Benchmark for C3H5Cl5NNb (Pna21)

### Volume
| source | value | notes |
|---|---|---|
| expt. | 18.20 Å³/atom | 293 K, diffraction |
| HSE06+D3(BJ) | 17.1 Å³/atom | calculated |
| rVV10 | 16.87 Å³/atom | calculated |
| r2SCAN+rVV10 | 16.92 Å³/atom | calculated |
| PET-MAD-S 1.6+D3(BJ) (machine-learned potential) | 17.42 Å³/atom | calculated |
| r2SCAN+D3(BJ) | 17.16 Å³/atom | calculated |